Within hybrid DFT (HSE06), a 2D slab of Sc₂Se₂Te is found to have a calculated E_g of 1.23 eV.
HgSe₄Zn₃ (space group Cm) (with the lattice vectors of HgZn₃S₄) was studied in DFT-LDA (remark: doubtful: the cells may differ in a second way, such as a distortion that only some of them made, so their differences needn't come from the stated change), where its calculated E_g equals 0.86 eV.
TiW (space group Cmmm) (+1% equibiaxial strain in (010)) was studied in PET-OMAD-S (machine-learned potential), where its ΔE vs. the undeformed cell equals 1.922 meV/atom and its half-trace of the in-plane stress tensor (compression negative) equals 1.933 GPa.
Al₂CoRu (space group I4/mmm) was studied in MACE-MPA-0 (machine-learned potential) (remark: without LO-TO splitting), where its maximum zone-center phonon frequency (no LO-TO splitting) equals 360 1/cm.
ClCu₂N (space group P-4m2) was studied in DFT (PBE), where its density of states N(E) averaged over approximately E_F ± 0.2 eV equals 0.463 states/eV per atom and its average band velocity magnitude at E_F equals 3.536 10⁵ m/s.
AsIn₂P (space group R3m) was studied in PBE+D3(BJ), where its atomic volume equals 26.9 Å³/atom.
CoNi₃Pt₂Si₆ (space group P4mm) was studied in DFT (r2SCAN) (remark: doubtful: it includes the strain energy of another functional's geometry), where its heat of formation equals -0.43 eV/atom.
InGa3N3As (space group Amm2) was studied in MACE-MPA-0 (machine-learned potential), where its Θ_D (elastic) equals 334.0 K.
Au4Cu (space group R-3m) was studied in RPBE, where its density of states N(E) averaged over approximately E_F ± 0.2 eV equals 0.298 states/eV per atom.
Within LAK, AsIn₅P₄ (space group R3m) (sheared by +2.25% between the [0001] and [1-100] axes) is found to have a CBM effective mass of 0.08 m_0.
AgHf₂ (space group I4/mmm) was studied in PET-OMat-S (machine-learned potential), where its atomic volume equals 20.7 Å³/atom.
MoRh3 (space group Pm-3m) (on the lattice of NbRh3) was studied in DFT (PBEsol), where its ⟨d_NN⟩ equals 2.719 Å and its mean distance between the molybdenum site and the 12 closest atoms equals 2.719 Å.
Experiment gives AsGa (zincblende, F-43m) a bulk modulus of 77 GPa. wurtzite AsGa (space group P6₃mc) was studied in DFT (r2SCAN), where its K_0 equals 74 GPa.
Measurements on unstrained AlF3 (R-3c) find a static permittivity of 6. AlF3 (space group Pm-3m) (+1.5% biaxial strain in the (111) plane, other dimensions held) was studied in DFT (PBEsol), where its static dielectric constant ε_0 equals 4.9.
Within DFT (PBE), BaO₆SrZr₂ (space group P4/mmm) (P4/mmm-type order, 67% pairs of dissimilar atoms) (remark: doubtful: the cells may differ in a second way, such as a distortion that only some of them made, so their differences needn't come from the stated change) is found to have a calculated density of 5.619 g/cm3 and a ⟨d_NN⟩ of 2.275 Å.
AlAsGaN (space group P3m1) was studied in PET-OMat-S (machine-learned potential), where its heat of formation equals -0.26 eV/atom.
Within DFT (PBE), B1 AsGd is found to have a net magnetic moment μ of 3.51 Bohr magnetons per atom.
Within MACE-MPA-0 (machine-learned potential), O₆Pb₂SnTi (space group Fm-3m) is found to have a heat of formation of -1.98 eV/atom.
ZnGePAs (space group R3m) was studied in DFT-LDA, where its calculated E_g equals 0.00 eV.
Within DFT (PBE), AuIn₄Ni₆Pd (space group Pmm2) is found to have a longest Pd–X distance (X = first-shell neighbor) of 2.596 Å.
MnAl2B6 (space group R-3m) was studied in DFT (PBE), where its density of states N(E) averaged over approximately E_F ± 0.2 eV equals 0.342 states/eV per atom, its spin polarization near the Fermi level equals 81.51 % and its maximum atom-resolved spin moment equals 0.944 Bohr magnetons.
As measured, GeMnO3 (Pbca) has a volume of 12.07 Å³/atom (diffraction). ilmenite-type GeMnO₃ was studied in SevenNet-0 (machine-learned potential), where its atomic volume equals 10.9 Å³/atom.
In the lab, CrN (NaCl type) at ambient pressure shows an ordered moment of 2.4 μB (for Cr, low temperature, neutron diffraction). Within DFT (PBEsol), CrN (space group I4/mmm) (at 2.5 GPa) is found to have a maximum atom-resolved spin moment of 2.105 Bohr magnetons.
RhTi (space group P4/mmm) (-2% equibiaxial strain in (110)) was studied in DFT (PBE), where its perpendicular strain ε_⊥ along the (110) normal equals 2.560 %.
TiCoBi (space group F-43m) was studied in DFT (PBEsol), where its heat of formation equals -0.38 eV/atom.
Within DFT (PBE), Si₂Sr (space group R-3m) (with the lattice vectors of CaSi₂) is found to have a density of states N(E) averaged over approximately E_F ± 0.2 eV of 0.223 states/eV per atom and an average band velocity magnitude at E_F of 4.491 10⁵ m/s.
N₂OTiZr (space group Cm) (-1.6% axial strain in the [100] direction) was studied in DFT (PBEsol), where its lattice parameter a equals 12.91 Å, its b-axis length equals 3.199 Å, its c equals 8.023 Å, its calculated density equals 5.633 g/cm3, its ⟨d_NN⟩ equals 2.027 Å and its minimum first-shell distance around Zr equals 2.098 Å.
Within DFT (PBEsol), InGaAsBi (space group Cm) (remark: doubtful) is found to have a density of states N(E) averaged over approximately E_F ± 0.2 eV of 0.063 states/eV per atom.
As measured, unstrained O2Sn (rutile, P42/mnm) has a band gap of 3.8 eV (powder, UV-vis-NIR diffuse reflectance). Within DFT (r2SCAN), O₂Sn (space group P6₃mc) (+3% equibiaxial strain in (0001)) is found to have a calculated E_g of 1.45 eV.
Within MACE-MPA-0 (machine-learned potential), CoCuNb₆ (space group Pm-3) is found to have a K_0 of 176 GPa.
FeNbSe₄ (space group P-6m2) (under uniaxial strain of +1.5% in the [11-20] direction, other dimensions fixed) was studied in rev-vdW-DF2, where its ⟨d_NN⟩ equals 2.510 Å, its minimum first-shell distance around Fe equals 2.426 Å and its longest Fe–X distance (X = first-shell neighbor) equals 2.434 Å.
Cd₃HgSTe₃ (space group Pm) was studied in DFT (PBEsol), where its VRH shear modulus G equals 13.74 GPa, its Hill-averaged Young's modulus equals 37.40 GPa, its ν_VRH equals 0.361, its speed of sound (longitudinal, polycrystalline) equals 3.175 km/s, its aggregate shear-wave velocity V_S equals 1.482 km/s and its Θ_D (elastic) equals 157.1 K.